DFT results

Compound, Symmetry, System, Method, Remark, Result, experimental value
A15 Mo3Si, Pm-3n, -, LAK, doubtful, average DOS within approximately ±0.2 eV of the Fermi level 0.430 states/eV per atom, -
fcc Ir, "Fm-3m, cubic", "+3% (001) biaxial strain, out-of-plane dimension fixed", WC, -, average DOS within approximately ±0.2 eV of the Fermi level 1.000 states/eV per atom; Fermi velocity averaged over the Fermi surface 7.322 10⁵ m/s; isotropically averaged Drude plasma energy 10.15 eV; Drude plasma frequency for light polarized in the basal plane 10.22 eV; c-axis unscreened plasma energy 10.03 eV; orientation-averaged ρλ product 3.801 10⁻¹⁶ Ω m², "Ir (Fm-3m): product of resistivity and mean free path 3.8 10⁻¹⁶ Ω m² (film, 295 K, by Fuchs' model, Fuchs-Sondheimer fit of resistivity against thickness)"
Ag2CuIn, "I-4m2, tetragonal", -, DFT-PBE, -, average DOS within approximately ±0.2 eV of the Fermi level 0.302 states/eV per atom, -
CuAl, "P63/mmc, hexagonal", with the lattice vectors of AgAl, DFT-PBEsol, -, average DOS within approximately ±0.2 eV of the Fermi level 0.370 states/eV per atom; Fermi velocity averaged over the Fermi surface 7.732 10⁵ m/s; c11 45.10 GPa; c12 51.65 GPa; c13 18.46 GPa; c33 93.05 GPa, -
Na, "Im-3m, cubic", sheared by +2.25% between the [110] and [001] axes, DFT (LDA), -, average DOS within approximately ±0.2 eV of the Fermi level 0.456 states/eV per atom; Fermi velocity averaged over the Fermi surface 10.77 10⁵ m/s; isotropically averaged Drude plasma energy 6.054 eV; orientation-averaged ρλ product 13.93 10⁻¹⁶ Ω m², "unstrained Na (bcc, Im-3m): plasma energy 5.71 eV (optical)"
WMoN2, "Imm2, orthorhombic", -, DFT-PBEsol, -, average DOS within approximately ±0.2 eV of the Fermi level 0.511 states/eV per atom; Fermi velocity averaged over the Fermi surface 6.003 10⁵ m/s; isotropically averaged Drude plasma energy 7.346 eV; orientation-averaged ρλ product 6.026 10⁻¹⁶ Ω m², -
LaCu2Si2, I4/mmm, -, DFT-PBE, -, average DOS within approximately ±0.2 eV of the Fermi level 0.282 states/eV per atom, -
RuCuAl, "I4mm, tetragonal", -, DFT-PBEsol, -, average DOS within approximately ±0.2 eV of the Fermi level 0.980 states/eV per atom; Fermi velocity averaged over the Fermi surface 2.940 10⁵ m/s; GH 67.22 GPa; E_Hill 180.3 GPa; c11 224.4 GPa; c12 169.5 GPa, -
GaScIn2N4, "I-4m2, tetragonal", -, optB88-vdW, -, average DOS within approximately ±0.2 eV of the Fermi level 0.013 states/eV per atom, -
WSiC2, P-4m2, -, DFT-PBEsol, -, average DOS within approximately ±0.2 eV of the Fermi level 0.474 states/eV per atom, -
RuCu, P-6m2, -, DFT-PBEsol, -, average DOS within approximately ±0.2 eV of the Fermi level 1.208 states/eV per atom; Fermi velocity averaged over the Fermi surface 3.630 10⁵ m/s; isotropically averaged Drude plasma energy 7.311 eV; Drude plasma frequency for light polarized in the basal plane 7.920 eV; c-axis unscreened plasma energy 5.906 eV; orientation-averaged ρλ product 4.597 10⁻¹⁶ Ω m², -
SrSn2Si2, P-3m1, on the lattice of SrAl2Si2, DFT-r2SCAN, -, average DOS within approximately ±0.2 eV of the Fermi level 0.379 states/eV per atom, -